Calculated properties

Task: estimate the DFT (r2SCAN) result for DyCu3Mn4O12 (space group Im-3) (remark: 4f moments left out).
Answer: net magnetic moment μ 0.50 μB per atom

Task: estimate the r²SCAN+rVV10 result for NaMnCd₃P₃ (space group No. 160).
Answer: V/N 21.5 Å³/atom

Task: estimate the r²SCAN+rVV10 result for Tl₂Ag₂SiS₄ (space group No. 15).
Answer: net magnetic moment μ 0.00 μB per atom

Task: estimate the r²SCAN+rVV10 result for Ba₂SnTeS₂ (space group No. 8).
Answer: V/N 33.9 Å³/atom

Q: What does DFT (r2SCAN) give for SrZnHf₂O₆ (space group No. 146)?
A: The D_calc is 7.92 g/cm³, the energy relative to competing phases is 111 meV per atom and the cohesion energy is 6.49 eV per atom.

Experimentally, MnFe2O4 (Fd-3m) has a band gap of 1.5 eV (nanostructure, 6 nm, diffuse reflectance).
Task: estimate the PBEsol+DMFT at 600 K, paramagnetic result for spinel MnFe₂O₄ (space group No. 227) (double counting: following, kelvin: 600).
Answer: energy gap from paramagnetic DMFT 4.3 eV, maximum single-axis long-lived local moment of the paramagnetic phase from DMFT 4.8 μB and max. local √⟨m_z²⟩ (DMFT) 4.79 μB

Q: What does DFT (PBE) give for LiVCoGe (space group No. 216)?
A: The formation enthalpy is -0.22 eV per atom.

Task: estimate the hybrid DFT (HSE06) result for RhTeI (space group C2/m).
Answer: calculated minimum direct band gap 1.56 eV

Q: What does r²SCAN+rVV10 give for CsAu₃S₂ (space group No. 164)?
A: The formation enthalpy is -0.52 eV per atom.

Task: estimate the DFT (r2SCAN) result for K₂MnSiSe₄ (space group No. 121).
Answer: D_calc 3.73 g/cm³ and cohesion energy 3.55 eV per atom

Q: What does r²SCAN+rVV10 give for Lu2MgSe4 (space group Imma)?
A: The D_calc is 6.67 g/cm³, the energy relative to competing phases is 39 meV per atom and the cohesion energy is 4.99 eV per atom.

Q: What does DFT (PBE) give for ScVO3 (space group Pnma)?
A: The D_calc is 4.62 g/cm³, the energy relative to competing phases is 68 meV per atom, the cohesion energy is 6.62 eV per atom and the DOS(EF) is 0.46 per eV per atom.

Q: What does DFT (r2SCAN) give for TiMo₂C₂ (space group No. 60)?
A: The formation enthalpy is -0.47 eV per atom.

Task: estimate the DFT (r2SCAN) result for Ni2CoGa (space group I4/mmm).
Answer: maximum local moment m_max 1.70 μB, spontaneous magnetization 0.58 T and magnitude of the spin polarization at the Fermi level 17 %

Task: estimate the r²SCAN+D4 result for H₃SCl (space group No. 160).
Answer: V/N 13.5 Å³/atom

Q: What does DFT (r2SCAN) give for LiMnN (space group No. 216)?
A: The D_calc is 4.22 g/cm³ and the cohesion energy is 3.68 eV per atom.